First-principles data

[Boltzmann equation in r²SCAN+rVV10] SnGeO3 (space group R-3): ratio of coherence conductivity κ_c to total lattice thermal conductivity κ_L at 300 K (BTE with the r2SCAN functional) = 1.00 %, average phonon linewidth-to-frequency ratio at 300 K from the Boltzmann transport equation with r2SCAN = 1.10 %, isotropically averaged lattice contribution to the thermal conductivity at 300 K (vdW-corrected r2SCAN) = 20.7 W m-1 K-1
[r²SCAN+rVV10] Mg2O6SbTl (space group #146): V/N = 11.4 Å³ per atom
[r2SCAN] Hg2O3V (space group #2): magnetization M = 0.00 Bohr magnetons per atom
[r²SCANh] CaO7Ti3 (space group #15): calculated bandgap = 3.92 eV
[r2SCAN] TiSnO4 (space group Cmm2) (remark: without LO-TO splitting): highest optical phonon frequency at Γ = 792 cm⁻¹
[r2SCAN] half-Heusler PtSbSc: bulk modulus = 124 GPa
[r²SCAN+U] O42Pt13V8 (space group #12) (remark: the magnetic order is undecided): magnetization M = 0.06 Bohr magnetons per atom
[r²SCAN+rVV10] Rb7GaP8O24 (space group P1): heat of formation = -2.40 eV/atom
[r²SCAN+U] Fe4O5 (space group Cmcm): V/N = 10.0 Å³ per atom; vs expt.: volume = 9.94 Å³/atom (diffraction)
[r2SCAN] RuBe3 (space group Pnma), (110) surface: surface energy σ = 2.76 J m-2
[HSE06] Ca2Hf5O12 (space group P-1): heat of formation = -3.52 eV/atom
[r2SCAN] B8HgTi5 (space group #187): heat of formation = -0.97 eV/atom
[r²SCAN with independent particles and HSE06's gap, at long wavelengths] Cu3Hf2Li5O12Ti2 (space group #5), gap: HSE06, wavelength: 589, thickness: 500: index of refraction n(λ → ∞) at the independent-particle level = 2.15, long-wavelength birefringence in the independent-particle approximation = 0.119
[r2SCAN] Sc7Hf2TaN10 (space group P2/m): V/N = 11.2 Å³ per atom
[r2SCAN] AgBa3 (space group #62): V/N = 50.2 Å³ per atom
[r²SCAN+U] WO3 (space group R3): volumetric mass density = 5.68 g/cm³, signed distance to the hull of all other phases (positive above) = 29 meV per atom; vs expt.: WO3 (P21/c): density = 7.16 g/cm³ (crystalline, approximate)
[r2SCAN] SrTa2Nb2O6 (space group P4/mmm): volumetric mass density = 8.68 g/cm³, signed distance to the hull of all other phases (positive above) = 37 meV per atom, cohesive energy per atom = 6.99 eV/atom, N(E_F) = 0.17 per eV per atom
[r²SCAN, at 300 K with vibrations] 3R-AlCuO2: V(300 K) from r2SCAN with phonon contributions = 10.01 Å³ per atom; vs expt.: volume = 10.04 Å³/atom (diffraction)
[r2SCAN] Ge9Mn11N20 (space group #82): shear elastic modulus = 72 GPa, E = 189 GPa
[G0W0@r²SCAN, with spin-orbit coupling where it matters, at 300 K] TlYTe4 (space group P4/mcc): electron DOS effective mass (G0W0) = 1.89 m_e
[r2SCAN] P8Sn3Zn6 (space group #115), (101) slab: surface energy σ = 0.68 J m-2
[r2SCAN] Ra2HgSn (space group Fm-3m), temperature: 300: lattice thermal conductivity along the most conductive direction at 300 K (BTE, r2SCAN) = 0.43 W m-1 K-1, mean κ_lat at 300 K with no phonon–isotope scattering (r2SCAN phonon BTE) = 0.43 W m-1 K-1, four-phonon scattering rate of heat-carrying phonons normalized to their total rate at 300 K (Boltzmann equation, r2SCAN functional) = 19.6 %, cutoff MFP giving half of the total lattice thermal conductivity at 300 K by the BTE with the r2SCAN meta-GGA = 3.8 nm, lattice contribution to the thermal conductivity along a at 300 K (Boltzmann transport, r2SCAN functional) = 0.43 W m-1 K-1, lattice thermal cond. κ_latt ∥ b (T = 300 K, r2SCAN, Boltzmann eq.) = 0.43 W m-1 K-1
[r2SCAN] Be2CaPt2 (space group #139), (116) slab: work function φ = 3.63 eV
[r2SCAN] AlB4Mg2O (space group #166): ρ_ph(300 K) along the best-conducting direction (r2SCAN, SOC-corrected where applicable) = 4.04 μΩ cm